## cubic Ni (Fm3̄m)
PBEsol results
DOS near EF (about ±0.2 eV): 1.648 states/eV per atom
mean Fermi velocity ⟨vF⟩: 2.845 10⁵ m/s
electron spin polarization in an energy window around EF: -79.27 %
G_Hill: 105.9 GPa
Young's modulus E in the Hill approximation: 275.1 GPa
second-order elastic constant C44: 147.9 GPa
expt.: shear modulus = 78 GPa (fcc), Young's modulus = 207 GPa (fcc, average), C44 = 123.5 GPa (fcc, single crystal, 300 K)

## rock-salt HfC
PBE results
volume per atom: 12.6 Å3/atom

## AlF3 (Cmcm)
PBE+D3(BJ) results
calculated band-gap energy: 7.55 eV
expt.: AlF3 (R-3c): band gap = 11.0 eV (approximate value)

## CeHfN2 (P4/mmm)
PET-OMat-S (machine-learned potential) results
G_Hill: 102.0 GPa
Young's modulus E in the Hill approximation: 260.6 GPa
second-order elastic constant C11: 298.6 GPa
second-order elastic constant C12: 171.2 GPa
second-order elastic constant C13: 108.2 GPa
second-order elastic constant C33: 388.0 GPa

## Cd10SSe9 (Cm)
Stillinger-Weber (force field) results
remark: without LO-TO splitting
highest-frequency Γ mode without LO–TO splitting: 351 1/cm

## hexagonal Ni₂AsSb (P6̄m2), at 4 GPa
optB88-vdW results
DOS near EF (about ±0.2 eV): 0.562 states/eV per atom
mean Fermi velocity ⟨vF⟩: 5.636 10⁵ m/s

## GaAlN2 (P3m1), P3m1 order with 17% unlike pairs
PBEsol results
formation energy from the elements: -1.07 eV/atom

## TlTi5Se8 (C2/m), at 2 GPa
GFN1-xTB (tight binding) results
remark: doubtful: it relaxed to a cell whose proportions differ from the given one's by over 8%
calculated band-gap energy: 0.00 eV

## Ti3Pt (Pm-3n)
SevenNet-l3i5 (machine-learned potential) results
volume per atom: 16.0 Å3/atom
expt.: volume = 15.91 Å³/atom (diffraction)

## rhombohedral LiNaClI (R3m), at 2 GPa
WC results
calculated lowest direct bandgap: 3.248 eV

## rhombohedral InNiAg₂Au (R3m)
PBEsol results
volume per atom: 16.5 Å3/atom

## TiNbAlC (P-6m2), +3% uniaxial strain along [0001], other dimensions held
PBEsol results
mean NN distance: 2.327 Å
smallest first-neighbour distance of aluminum: 2.922 Å
distance from Al to its farthest first-shell neighbor: 3.052 Å

## monoclinic GeSi₅N₈ (Pm), -1.2% biaxial strain in the (100) plane
PBE0 results
calculated band-gap energy: 6.51 eV

## hexagonal Nb₂TaCN₂ (P6̄m2)
PBEsol results
formation energy from the elements: -1.02 eV/atom

## Ta3VSe16I2 (F222)
PET-OMat-S (machine-learned potential) results
bulk elastic modulus: 16 GPa

## galena (PbS), +2% uniaxial strain along [110]
PET-OMAD-S (machine-learned potential) results
E_strained − E_unstrained: 1.397 meV per atom
axial stress under uniaxial loading (tensile positive): 0.872 GPa

## monoclinic ZrGe₃Si₂N₈ (Pm)
r2SCAN results
volume per atom: 12.4 Å3/atom

## trigonal AlGa₂In₃P₆ (P3m1)
HSE06 results
calculated lowest direct bandgap: 1.575 eV

## trigonal ReWS₃Se (P3m1)
r2SCAN+rVV10 results
DOS near EF (about ±0.2 eV): 0.404 states/eV per atom

## Os2B3C (Pmn21), at 12 GPa
PBE results
distance from B to its farthest first-shell neighbor: 1.869 Å
volumetric change: -3.526 %

## tetragonal CuNiCo (I4mm), +1% uniaxial strain along [110], other dimensions held
PBEsol results
DOS near EF (about ±0.2 eV): 0.877 states/eV per atom
mean Fermi velocity ⟨vF⟩: 3.221 10⁵ m/s
electron spin polarization in an energy window around EF: -63.97 %
maximum spin magnetic moment on a single atom: 1.679 Bohr magnetons
E_strained − E_unstrained: 0.939 meV per atom
axial stress under uniaxial loading (tensile positive): 2.740 GPa

## triclinic Sn₃Ge₃Si₆N₁₆ (P1)
PET-OMat-S+D3(BJ) (machine-learned potential) results
volume per atom: 12.3 Å3/atom

## orthorhombic Sn₂HfSiO₈ (Pmmm), +2% biaxial strain in the (001) plane
SevenNet-0 (machine-learned potential) results
E_strained − E_unstrained: 15.11 meV per atom
average in-plane stress (tensile positive): 10.11 GPa

## tetragonal GaTh₂ (I4/mcm)
r2SCAN results
ρ_calc: 10.66 g/cm3
mean NN distance: 3.104 Å
unit-cell parameter a: 7.539 Å
unit-cell edge length c: 5.852 Å
Ga-site bond length averaged over the 10 nearest neighbours: 3.140 Å
expt.: a = 7.471, c = 5.933 Å (CuAl2 type)

## cubic CoRhMn₂ (Fm3̄m)
PBEsol results
volume per atom: 12.3 Å3/atom

## trigonal AlGa₂NP₂ (P3m1), on the lattice of In2AlNP2
PBEsol results
second-order elastic constant C11: 56.96 GPa
second-order elastic constant C12: 58.41 GPa
second-order elastic constant C13: 7.80 GPa
second-order elastic constant C33: 123.3 GPa
second-order elastic constant C44: 31.29 GPa

## orthorhombic CuLi₂O₂ (Immm)
PBEsol+U results
calculated band-gap energy: 0.83 eV

## 2H-WS₂ (P6₃/mmc), -2.25% uniaxial strain along [11-20]
rVV10 results
calculated lowest direct bandgap: 1.805 eV
expt.: unstrained WS2 (P63/mmc): smallest direct gap = 1.97 eV (spectroscopic ellipsometry)

## rhombohedral Ti₂ZnCuO₆ (R3)
MACE-MPA-0 (machine-learned potential) results
volume per atom: 10.6 Å3/atom

## GaAlSb2 (R3m), -2.4% biaxial strain in the (0001) plane
PET-OMAD-S (machine-learned potential) results
volume per atom: 27.8 Å3/atom

## CdMgSSe (P3m1), +1.5% biaxial strain in the (0001) plane, other dimensions held
PBE results
E_strained − E_unstrained: 3.666 meV per atom
average in-plane stress (tensile positive): 1.601 GPa

## tetragonal Sc₂AsPO₈ (I4̄m2), +2% uniaxial strain along [100]
r2SCAN results
remark: doubtful
average electron effective mass: 0.89 m_0